DFT results

## BaCoSO in #63
WC results
DOS within ~0.2 eV of E$_F$: 0.623 states/eV per atom
electron spin polarization in an energy window around E$_F$: -53.93 %
highest spin moment of any atom: 2.278 μ_B
experiment: ordered moment = 3.017 μB (orthorhombic, BaZnSO type, single crystal, for Co, 100 K, neutron Laue diffraction refinement)

## CoNiC2O6 in R-3, +1.6% biaxial strain in the (10-10) plane, other dimensions held
PBE results
highest spin moment of any atom: 2.581 μ_B
E(ε) − E(0): 3.314 meV atom⁻¹
average in-plane stress (tensile positive): 3.929 GPa

## wurtzite boron nitride, uniaxially strained by -1% along [0001]
GLLB-SC results
calculated band gap: 7.77 eV
experiment: unstrained BN (hexagonal (α-BN), P63/mmc): band gap = 6.0 eV (approximate)

## HfPtS$_4$ in #10, uniaxially strained by -2% along [100]
MACE-MPA-0+D3(BJ) (machine-learned potential) results
remark: without LO-TO splitting
highest phonon wavenumber at q = 0 (without LO–TO splitting): 343 cm^-1

## Cu3Al in Pmmn, -1% biaxial strain in the (001) plane
PET-OMat-S (machine-learned potential) results
E(ε) − E(0): 1.627 meV atom⁻¹
average in-plane stress (tensile positive): -2.236 GPa

## Cd3S2Se in C2/m, -3.6% biaxial strain in the (001) plane, other dimensions held
PBEsol results
E(ε) − E(0): 33.60 meV atom⁻¹
average in-plane stress (tensile positive): -7.603 GPa

## MgSiO$_3$ (magnesium metasilicate) in #12
SevenNet-0 (machine-learned potential) results
remark: without LO-TO splitting
highest phonon wavenumber at q = 0 (without LO–TO splitting): 1007 cm^-1
experiment: MgSiO3 (R-3): highest zone-centre phonon = 802 cm⁻¹ (powder, 293 K, Raman spectroscopy)

## Mg$_2$Sn$_3$O$_8$ in #186
r2SCAN+rVV10 results
remark: doubtful: it includes the strain energy of another functional's geometry
enthalpy of formation: -2.28 eV per atom

## L10 AuAg
MS2 results
remark: doubtful
Fermi-surface average of v$_F$: 11.82 10⁵ m/s

## GeSi$_9$ in #160
GFN1-xTB (tight binding) results
remark: without LO-TO splitting
highest phonon wavenumber at q = 0 (without LO–TO splitting): 444 cm^-1

## PbS$_2$O$_5$ in #14, fixed PbSe$_2$O$_5$ cell
HSE06 results
calculated smallest direct gap: 5.153 eV

## SiO$_2$ (silica) in #5, (001) biaxial strain, ε = +2%
PBE results
calculated band gap: 5.47 eV
experiment: unstrained SiO2 (hexagonal, P3121): band gap = 8.9 eV (direct)

## VWS₂Se₂ in #156
r²SCAN results
remark: doubtful: it includes the strain energy of another functional's geometry
enthalpy of formation: -0.80 eV per atom

## MgNi$_3$O$_4$ in #166, P = 3 GPa
MACE-MPA-0 (machine-learned potential) results
volume per atom: 9.5 Å3/atom

## TiW4Ru5 in P4/mmm
WC results
DOS within ~0.2 eV of E$_F$: 0.843 states/eV per atom

## MnFe$_2$Ni$_9$ in #123, (001) biaxial strain, ε = +1.5%
MEAM (force field) results
volume per atom: 11.4 Å3/atom

## Pt5S7Se3 in P3m1, P3m1 order with 20% unlike pairs
MACE-MPA-0 (machine-learned potential) results
remark: doubtful: it includes the strain energy of another functional's geometry
enthalpy of formation: -0.32 eV per atom

## InTaSe$_4$ in #187
r²SCAN results
DOS within ~0.2 eV of E$_F$: 0.750 states/eV per atom

## Ta3WO8 in Cmmm
LAK results
DOS within ~0.4 eV of E$_F$: 0.383 states/eV per atom

## TiSi$_7$C$_8$ in #156
PBE results
volume per atom: 10.9 Å3/atom

## TiRu2IrO8 in Pmmm
SCAN results
remark: doubtful
net spin moment: 0.09 Bohr magnetons per atom

## Sr$_4$As$_2$O in #139
HSE06 results
calculated smallest direct gap: 1.906 eV

## Al$_3$P$_2$As in #156, uniaxially strained by +1.5% along [0001]
SevenNet-0 (machine-learned potential) results
remark: without LO-TO splitting
highest phonon wavenumber at q = 0 (without LO–TO splitting): 395 cm^-1

## ScZn3C2 in P6/mmm
WC results
remark: without LO-TO splitting
highest phonon wavenumber at q = 0 (without LO–TO splitting): 475 cm^-1

## NiW$_2$ in #225
PBE+SOC results
remark: doubtful
Fermi-surface average of v$_F$: 3.400 10⁵ m/s

## T-La2CuO4 in I4/mmm
r²SCAN results
crystal density: 7.147 g/cm³
average distance from each atom to its closest neighbor: 2.137 angstrom
unit cell dimension a: 3.780 angstrom
c-axis lattice parameter: 13.18 angstrom
⟨d$_{NN}$⟩ (Cu site, 4-fold coordination): 1.890 angstrom
experiment: a = 3.77, c = 13.25 Å (K2NiF4 type); La2CuO4 (Cmce): density = 7.03 g/cm³ (single crystal, annealed in N2)

## RuCoNiGe6 in P3m1, on the lattice of RuCoNiSi6
SCAN results
DOS within ~0.2 eV of E$_F$: 0.325 states/eV per atom

## Pb4Al2TaNbO12 in I4/mmm
r2SCAN+rVV10 results
calculated band gap: 1.45 eV

## InAlSn4As2 in P-6m2
SevenNet-0 (machine-learned potential) results
isotropic shear modulus μ (Hill approximation): 11.92 GPa
Young's modulus E in the Hill approximation: 31.97 GPa
single-crystal elastic constant C11: 41.78 GPa
single-crystal elastic constant C12: 25.83 GPa
single-crystal elastic constant C13: 29.10 GPa
single-crystal elastic constant C33: 54.04 GPa

## Sb$_2$Sc$_2$Se$_3$Te$_3$ in #6
LDA results
enthalpy of formation: -0.73 eV per atom

## Si$_5$C$_3$Ge$_2$ in #160
PW91 results
remark: doubtful: it includes the strain energy of another functional's geometry
enthalpy of formation: 0.30 eV per atom

## ScAlN$_2$ in #166
SCAN results
remark: doubtful: it includes the strain energy of another functional's geometry
enthalpy of formation: -1.74 eV per atom